Crystal, Symmetry, Case, measured, Theory, Result
intermetallic Nb3Mo3Al2, R32, -, -, "phonons alone in r²SCAN, at 300 K", r2SCAN electron mean free path at 300 K 1.4 nm
magnesium manganese telluride (Mg4MnTe5), I-4, -, -, "r²SCAN+rVV10, with HSE06's ε∞", ω_max(Γ) with LO–TO splitting 286 cm⁻¹
scandium iridium boride (ScIr3B2), P6/mmm, -, -, r2SCAN, average interband ε2 from 800 to 2500 nm 13.6; average C_abs/V of a small sphere in water (λ = 700–1350 nm) 3.7 μm² per μm³; average C_abs/V of a small sphere in water (λ = 400–700 nm) 10.4 μm² per μm³
zinc molybdenum oxide (Zn3Mo2O9), P21/m, -, volume = 14.68 Å³/atom (diffraction), r²SCANh, average volume per atom 15 Å³/atom
L10 MnRh, P4/mmm, -, -, r2SCAN, "Fermi velocity (RMS average) 3.72 10⁵ m/s; ωp,a 4.73 eV; ωp (E ∥ b) 3.08 eV; c-axis plasma frequency 4.65 eV"
Ni3In, P63/mmc, (10-10) surface, -, r2SCAN, workfunction 4.4 eV
CuIn3P2Se2, P-4m2, -, -, r²SCAN+rVV10, ρ_calc 5.24 g/cc; E_hull (compound itself excluded from the hull) 9 meV atom⁻¹; cohesive energy 3.51 eV atom⁻¹
ScGaO3, P63cm, -, -, r²SCAN+rVV10, hydrostatic piezoelectric coefficient dh 0.8 pC/N; algebraically smallest principal piezoelectric strain constant under a polar-axis field -0.7 pC/N; maximum shear piezoelectric coefficient 2.3 pC/N; maximum thickness-shear mode (TSM) coupling k² 0.4 %